First-principles data

We ran GGA-PBEsol on PdIrFe4Ge2 [P-4m2] and found that its average volume per atom is 12.6 Å3/atom.

We ran PET-OMat-S (machine-learned potential) on InAu6 [R-3] and found that its stiffness matrix element C11 is 140.3 GPa, its stiffness matrix element C12 is 115.9 GPa, its stiffness matrix element C13 is 87.76 GPa, its stiffness matrix element C33 is 136.4 GPa and its stiffness matrix element C44 is 6.45 GPa.

We ran GGA-PBEsol on Co2Y2LaB2O3 [I4/mmm] (under biaxial strain of +0.5% in the (001) plane) and found that its density of states within about 0.2 eV of the Fermi energy is 0.357 states/eV per atom, its elastic strain energy is 0.637 meV atom⁻¹ and its avg. in-plane stress (+ = tension) is 1.778 GPa.

When Ir3FeHf2 [Cmmm] (+1.5% axial strain in the [001] direction) is calculated with PBEsol+DMFT, the largest long-lived d-shell local moment in the paramagnetic state is 1.735 μB and the largest equal-time local magnetic moment of any d shell is 2.278 μB.

When C6H12N2O8 [P-1] (under an applied pressure of 6 GPa) is calculated with HISS, the calculated minimum vertical band gap is 6.039 eV and the mh* (harmonic average over directions) is 3.003 m0.

When Al4InSb2As3 [I-4m2] is calculated with r2SCAN+SOC, the mh* (harmonic average over directions) is 0.183 m0.

We ran GGA-PBEsol on Zn2MgCa3N2As2 [Pm] and found that its formation energy is -0.80 eV atom⁻¹.

We ran HISS on CrCdF6 [R-3] and found that its largest atomic spin magnetic moment is 1.729 μB.

When Cu2Tl2STe [Amm2] is calculated with LDA, the average volume per atom is 24.3 Å3/atom.

When AlGa7TeSe7 [P3m1] is calculated with HSE06+D3, the cell length a is 3.798 Å, the length of lattice vector c is 33.11 Å, the density ρ is 4.799 g/cm^3, the mean nearest-neighbour (NN) spacing is 2.467 Å, the minimum first-shell distance around Te is 2.592 Å and the maximum first-shell bond length around tellurium is 2.592 Å.

We ran RPA@r2SCAN on C2H5NO2 [P1] (under an applied pressure of 4 GPa) and found that its enthalpy relative to the P31 phase is -2.21 meV atom⁻¹.

We ran r²SCAN on WCrN2 [Cm] (under biaxial strain of -0.75% in the (001) plane) and found that its density of states within about 0.4 eV of the Fermi energy is 0.356 states/eV per atom and its largest atomic spin magnetic moment is 2.864 μB.

When GaIn5As2Sb4 [Pm] (+0.5% axial strain in the [010] direction) is calculated with r²SCAN (remark: doubtful), the density of states within about 0.4 eV of the Fermi energy is 0.455 states/eV per atom.

When Tl2Co2Ir2ZrHf [P-4m2] is calculated with PBEsol+SOC, the density of states within about 0.2 eV of the Fermi energy is 0.406 states/eV per atom, the largest atomic spin magnetic moment is 0.986 μB and the largest orbital moment magnitude on any atom is 0.038 μB.

When Ti4TaC5 [I4/m] (at 5 GPa) is calculated with GFN1-xTB (tight binding), the average volume per atom is 9.1 Å3/atom.

When Al2SbBi [P-4m2] is calculated with r²SCAN, the formation energy is -0.13 eV atom⁻¹.

When ordered WGe0.75Si1.25 [Cm] is calculated with LAK, the average volume per atom is 14.2 Å3/atom.

We ran GGA-PBEsol on ordered TaAs0.5P0.5 [Imm2] (Imm2 atomic arrangement with 33% mixed pairs) and found that its density of states within about 0.4 eV of the Fermi energy is 0.202 states/eV per atom and its relative energy vs. the Imm2 ordering with 17% heteroatomic pairs is -1.200 meV atom⁻¹.

When Cd8Pt [I4/mmm] is calculated with HSE, the calculated band gap is 0.00 eV.

We ran LDA on NbTa2B6 [R-3m] and found that its density of states within about 0.2 eV of the Fermi energy is 0.333 states/eV per atom.

We ran PBEsol+DMFT on NiPdMn4 [Amm2] and found that its largest long-lived d-shell local moment in the paramagnetic state is 0.994 μB, its largest equal-time local magnetic moment of any d shell is 2.345 μB and its quasiparticle mass enhancement is 1.850.

We ran HSE on OsLu2LiO6 [P2_1/c] (lattice fixed to that of LiLa2OsO6) and found that its largest atomic spin magnetic moment is 2.245 μB.

When rhombohedral KNbO3 [R3m] (+2% biaxial strain in the (10-10) plane, other dimensions held) is calculated with GGA-PBEsol, the mean nearest-neighbour (NN) spacing is 2.063 Å, the minimum first-shell distance around O is 1.885 Å and the maximum first-shell bond length around oxygen is 2.198 Å.

We ran PET-MAD-S 1.6 (machine-learned potential) on ordered Ge0.375Sn0.625 [Fmm2] and found that its average volume per atom is 30.6 Å3/atom.

When CsRbBrI [P4/mmm] is calculated with AM05, the mean clamped-ion dielectric constant is 2.687, the orientationally averaged refractive index in the long-wavelength limit is 1.639 and the birefringence (ne − no) is -0.008.

We ran GGA-PBEsol on SnAl2ZnN4 [I-42m] and found that its lowest zone-center optical phonon frequency (negative if imaginary) is 167.7 1/cm, its mean clamped-ion dielectric constant is 5.869 and its orientationally averaged refractive index in the long-wavelength limit is 2.423.

We ran r2SCAN+SOC on IrLa2Ba [R-3m] (under biaxial strain of -0.5% in the (0001) plane) and found that its average volume per atom is 41.2 Å3/atom.

We ran HSE on In2CuAgS4 [P1] (remark: doubtful: it includes the strain energy of another functional's geometry) and found that its relative energy E_rel (reference: I-42m ordering) is 37.82 meV atom⁻¹.

Measurements on YSe (Fm-3m) find a volume of 23.19 Å³/atom (diffraction). When YSe [P6_3mc] is calculated with GGA-PBEsol, the average volume per atom is 30.3 Å3/atom.

We ran r²SCAN on CuSrSeF [P4/nmm] and found that its absorption edge at α = 10 μm⁻¹ is 3.008 eV, its spectral reflectance at 589 nm is 20.31 %, its refractive index n (λ = 589 nm) is 2.637, its imaginary refractive index (589 nm) is 0.096, its refractive index n (λ = 193 nm) is 2.784 and its imaginary refractive index (193 nm) is 1.063.

When MnFePdNi [Pmmm] is calculated with WC, the density of states within about 0.4 eV of the Fermi energy is 0.829 states/eV per atom and the largest atomic spin magnetic moment is 3.341 μB.

When Ag2NiCo [P-6m2] is calculated with HSE (remark: doubtful: the cell isn't fully relaxed), the net spin moment is 0.74 μB per atom.